Calculated properties

r2SCAN0 gives Ba2Hg(BO3)2 (space group Pbcn, #60) a volume of 17.6 Å³ per atom.
r2SCAN+U gives MgCo(CO3)2 (space group R-3, #148) a volume of 9.3 Å³ per atom.
r²SCAN gives PaB12 (space group P63/mmc) a volume of 8.1 Å³ per atom.
r²SCAN gives Ti7TaN8 (space group Fm-3m, #225) a volume of 9.6 Å³ per atom.
r2SCAN+rVV10 predicts that Sr4Ga8Ge15 (space group I-42m, #121) has a volume of 22.1 Å³ per atom.
r²SCAN gives ordered Ga0.75Al0.25 (space group Pm-3m, #221) a volume of 17.1 Å³ per atom.
In experiments on ZnS (R3m), the volume is 19.85 Å³/atom (15-layer polytype, diffraction). r2SCAN+rVV10 predicts that 15R-ZnS (space group R3m) has a volume of 19.4 Å³ per atom.
r²SCAN gives BaCu9Au4 (space group I4/mcm, #140) a volume of 15.8 Å³ per atom.